DFT-PBEsol predicts that rhombohedral ordered AlAs0.4P0.6 (R3m) (-0.75% biaxial strain in the (0001) plane) has a calculated E_gap of 1.09 eV. HSE03 gives CrRh2Sn (I4/mmm) (-2% uniaxial strain along [110]) a calculated E_gap of 0.00 eV. DFT-r2SCAN predicts that YAgO2 (C2/m) has a calculated E_gap of 2.86 eV. DFT-HSE06 gives rhombohedral ordered Ba0.8Ca0.2Se (R-3m) a calculated E_gap of 2.66 eV. HSE12 predicts that orthorhombic InGa3Al2Sb6 (Pmm2) has a calculated E_gap of 1.13 eV. PBE0 gives Ga5AlP4Sb2 (Pmm2) a calculated E_gap of 1.70 eV. r²SCANh gives monoclinic In4As2NP (Cm) a calculated E_gap of 0.20 eV. rev-vdW-DF2 gives tetragonal FeBe3 (P4/mmm) (+0.8% uniaxial strain along [110]) (remark: not the ground state) a calculated E_gap of 0.00 eV. DFT-HSE06 gives tetragonal K2BeGeTe4 (I-4) (+2% biaxial strain in the (001) plane) a calculated E_gap of 1.49 eV. DFT-HSE06 predicts that rhombohedral ordered MgS0.5Te0.5 (R3m) (+4.5% biaxial strain in the (0001) plane) has a calculated E_gap of 2.48 eV. rSCAN gives NaBaHgBi (F-43m) a calculated E_gap of 0.91 eV. DFT-PBEsol predicts that monoclinic Zr4BiAs3Se4 (Cm) has a calculated E_gap of 0.00 eV. WC gives hexagonal BaSe (P63/mmc) a calculated E_gap of 1.59 eV. In the lab, BaSe (Fm-3m) shows a band gap of 3.6 eV. MN12-SX gives orthorhombic Cs3Au2I (Immm) (-3% uniaxial strain along [001]) a calculated E_gap of 2.81 eV. MS1 predicts that tetragonal Pt2AuIn (P4/mmm) has a calculated E_gap of 0.00 eV. DFT-PBEsol gives orthorhombic ordered Cd0.5Mg0.5S0.25Te0.5Se0.25 (Amm2) a calculated E_gap of 1.11 eV. DD-RSH-CAM predicts that trigonal Sn2PtSe6 (P-31m) (-0.75% biaxial strain in the (0001) plane) has a calculated E_gap of 1.60 eV. HISS+SOC predicts that tetragonal Ba2Ag2SeTeH2 (P4mm) (on the lattice of Ba2Ag2SeTeF2) has a calculated E_gap of 2.40 eV. DFT-r2SCAN predicts that CdPb3Sn2S6 (Pm) (at 1.5 GPa) has a calculated E_gap of 0.61 eV. DD-PBE0 gives Au3TaSSe3 (R3m) a calculated E_gap of 1.20 eV. DFT-HSE06 predicts that tetragonal CuGa3As2Se2 (P-4m2) (at 4.5 GPa) has a calculated E_gap of 1.24 eV. DFT-HSE06 predicts that CaCdAsH (P63mc) (+1.5% uniaxial strain along [11-20]) has a calculated E_gap of 1.78 eV. revTPSS predicts that Cu3Pt (Pmm2) has a calculated E_gap of 0.00 eV. When Cu3Pt (disordered fcc (A1), Fm-3m) is measured, the band gap is 0 eV (metallic, no gap). DFT-HSE06 gives Heusler TaCo2Al (-1.5% uniaxial strain along [110]) a calculated E_gap of 0.00 eV. LDA (VWN) gives orthorhombic ordered Ba0.5Sr0.5PbO2 (Cmmm) a calculated E_gap of 0.43 eV. DFT-r2SCAN gives KGaSnS4 (I-4) (-0.75% biaxial strain in the (001) plane) a calculated E_gap of 2.98 eV. Experiment gives unstrained KGaSnS4 (cubic, Pa-3) a band gap of 2.1 eV. evGW0@PBEsol predicts that Sc2Te3 (R-3c) has a calculated E_gap of 1.42 eV. DFT (LDA) gives Li2MgHgSb2 (P-4m2) a calculated E_gap of 0.26 eV. HSE03 gives GaAl2N3 (P63mc) (+1% biaxial strain in the (0001) plane) a calculated E_gap of 4.28 eV. In experiments on GaAl2N3 (alloy, P63mc), the band gap is 4.87 eV (film, optical transmittance and reflectance). DFT-HSE06 predicts that Sr2MnTeO6 (Fm-3m) (remark: not the ground state) has a calculated E_gap of 2.16 eV. GLLB-SC predicts that orthorhombic Cs3TaS2Se2 (Fmm2) (+1% biaxial strain in the (001) plane) has a calculated E_gap of 4.44 eV. SOGGA11 gives tetragonal Co2Ni4In2BC (I4/mmm) a calculated E_gap of 0.00 eV.